Calculated properties

Calculations on Pt2Cu2Ga in No. 166 with r2SCAN+rVV10 yield a density of states within about 0.2 eV of the Fermi level of 0.524 states/eV per atom.
With LDA (VWN), we obtain for Ca5Au4Mg in No. 123 a density of states within about 0.2 eV of the Fermi level of 0.698 states/eV per atom.
Calculations on B5PAs3Sb in No. 160 (+1% equibiaxial strain in (10-10)) with HSE06 hybrid DFT yield a volume of 14 Å³/atom.
With rMS-RPBEl, we obtain for BaAgAlGa2 in No. 44 (using the BaAgInGa2 cell parameters) a computed band gap of 0.0 eV.
Calculations on Cr2Mn in No. 12 with MEAM (force field) yield a volume of 12 Å³/atom.
Calculations on In12C2P3N in No. 1 (-1.2% equibiaxial strain in (001)) with GGA-PBEsol yield a volume of 20 Å³/atom.
With r2SCAN meta-GGA, we obtain for YbSb2O4I in No. 123 an elastic constant C44 of 21.38 GPa, a Poisson's ratio (Hill average) of 0.244, a longitudinal speed of sound in a polycrystal of 3.776 km/s, a transverse speed of sound in a polycrystal of 2.196 km/s and an elastic Debye temperature of 284.5 K.
With HSE06 hybrid DFT, we obtain for tetragonal LaVO4 in I41/amd a volume of 15 Å³/atom. When LaVO4 (P21/c) is measured, the volume is 13.91 Å³/atom (diffraction).